Computed values

InGaSb2 (space group P3m1) by DFT-PBEsol → mean atomic volume 31.6 Å3/atom
cuprite Cu2O by DFT-PBE → mean atomic volume 13.3 Å3/atom [experimental value: volume = 12.97 Å³/atom (diffraction)]
FeCo2 (space group P-6m2) by DFT-PBEsol → mean atomic volume 10.3 Å3/atom
B3 MgSe by DFT-PBEsol → mean atomic volume 26.1 Å3/atom
InAg2La (space group Fm-3m) by DFT-r2SCAN → mean atomic volume 23.3 Å3/atom [experimental value: volume = 22.90 Å³/atom (diffraction)]
4H-Cu (space group P63/mmc) by MACE-MPA-0 (machine-learned potential) → mean atomic volume 12.0 Å3/atom [experimental value: Cu (Fm-3m): volume = 11.81 Å³/atom (diffraction)]
ScBN2 (space group Pmn21) by DFT (LDA) → mean atomic volume 8.4 Å3/atom
Li4Fe4S4TeSe3 (space group P3m1) by SevenNet-0 (machine-learned potential) → mean atomic volume 20.5 Å3/atom